Computed values

Within DFT-r2SCAN, the neutral Ti vacancy in AlB2-type TiB₂ (P6/mmm) (B-rich environment, 24 atoms per supercell) is found to have a defect formation energy of 2.24 eV. The neutral Se vacancy (next to 3 Sb and 3 Sc) in ScSb₃Se₄Te₂ (Cm) (30-atom supercell, referenced to the pure elements) was studied in optB88-vdW (remark: doubtful: it includes the strain energy of another functional's geometry), where its defect formation energy equals 2.34 eV. CuTiO₂ (R3̄m) was studied in rev-vdW-DF2 (remark: doubtful: it includes the strain energy of another functional's geometry), where its formation enthalpy equals -2.13 eV/atom. The neutral Ta vacancy in Ta₄GeC₃ (P4̄3m) (64 atoms per supercell) was studied in DFT-PBEsol, where its density of electronic states g(E) within roughly 0.4 eV on either side of the Fermi level equals 0.437 states/eV per atom. A substitutional Te impurity at the Sb site (site 2 of 5) in Al₆Sb₅As (Pm) (sublattice concentration 1/10) was studied in PW91 (remark: doubtful: it includes the strain energy of another functional's geometry), where its substitutional energy equals 0.42 eV. In₈PN₃As₄ (R3m) was studied in DFT-PBEsol, where its formation enthalpy equals 0.07 eV/atom. Within DFT-r2SCAN, Cd2ZnHgTe4 (Cm) is found to have a G_Hill of 15.98 GPa, a Hill Young's modulus EH of 42.57 GPa, a highest Γ-point phonon frequency of the simulation cell of 169.5 cm⁻¹, a ΔH_mix relative to CdHgTe₂ (Cm) and CdZnTe₂ (Cm) of 4.942 meV per atom, a νH of 0.332 and a polycrystalline longitudinal sound velocity of 3.200 km s⁻¹. The neutral Mg vacancy in cubic perovskite RbMgF₃ (35 atoms per supercell) was studied in DFT-PBE, where its calculated largest energy gap near the Fermi level equals 7.232 eV and its calculated electronic gap between occupied and empty levels equals 0.000 eV. WMoC (P21/c) was studied in DFT-PBE, where its min. internuclear distance equals 2.107 Å. the Hg₂Zn₂S₃Se (112̄0) surface (P3m1) (slab thickness = 6.1 Å) was studied in PET-MAD-S 1.6 (machine-learned potential), where its surface energy σ equals 0.32 J/m². Sc₂TiSiO₇ (Cm) was studied in rigid-ion Morse (force field), where its highest Γ-point phonon frequency of the simulation cell equals 1001 cm⁻¹ and its ΔH_mix relative to Sc₂Si₂O₇ (C2/m) and Sc₂Ti₂O₇ (C2/m) equals 6.937 meV per atom. Within DFT-PBEsol, RbFe2As2 (I4/mmm) is found to have a lattice parameter a of 3.689 Å, a c-axis length of 14.60 Å, a mass per unit volume of 5.800 g/cc, a nearest-neighbor distance averaged over all atoms of 2.546 Å and a min. internuclear distance of 2.323 Å. Experimentally, RbFe2As2 (I4/mmm) has a = 3.871, c = 14.464 Å (tetragonal ThCr2Si2 type, 300 K, powder X-ray diffraction). A neutral Al-on-Sc antisite (site 1 of 2) in Sc2AlN3 (C2/m) (24-atom cell) was studied in DFT-r2SCAN, where its calculated largest energy gap near the Fermi level equals 1.093 eV and its calculated electronic gap between occupied and empty levels equals 1.093 eV. Within DFT-r2SCAN, the zinc blende ZnS (110) surface (slab thickness = 9.5 Å) is found to have an IP of 6.29 eV. Measurements on it find an ionisation energy of 7.5 eV ((110) face, photoemission). A sheet of CuTe2Cl (P21/c) (3 layers) was studied in PBE+D3(BJ), where its nearest-neighbor distance averaged over all atoms equals 2.435 Å, its distance between the outermost atomic planes equals 13.50 Å and its average layer spacing d_avg equals 5.305 Å. Tl substituting for Ge in a sheet of GeSe (5.56% Tl) was studied in DFT-PBEsol, where its calculated largest energy gap near the Fermi level equals 0.739 eV and its calculated electronic gap between occupied and empty levels equals 0.000 eV. the α-AlH₃ (112̄0) surface (slab thickness = 8.8 Å) was studied in DFT-r2SCAN, where its conduction band minimum below the vacuum level equals 4.09 eV. Sn₃Si (Fmm2) was studied in DFT-r2SCAN, where its atomic volume equals 32.9 Å3/atom. Neutral O in an interstitial position in TiNbC₂ (P4/mmm) (32 atoms per supercell) was studied in DFT-PBEsol, where its density of electronic states g(E) within roughly 0.4 eV on either side of the Fermi level equals 0.305 states/eV per atom. Sc₂GeSiO₇ (Cm) was studied in DFT-PBEsol (remark: doubtful), where its lattice parameter a equals 6.478 Å. Y₃Ga₂InN₆ (Cm) was studied in DFT-PBEsol, where its effective mass of electrons equals 0.17 m0. Sr₂InAl₇ (C2) was studied in DFT-r2SCAN, where its lattice parameter a equals 6.357 Å, its b equals 11.24 Å and its c-axis length equals 6.441 Å. Within DFT-HSE06, a 2D sheet of P₂Se₃ (P2₁/c) (thickness of 2 layers) is found to have a calculated Eg^dir of 2.625 eV. Within DFT (LDA), the γ-CuTi-type ZrAg (110) surface (slab thickness = 9.7 Å) (remark: doubtful: it includes the strain energy of another functional's geometry) is found to have a surface energy σ of 1.74 J/m².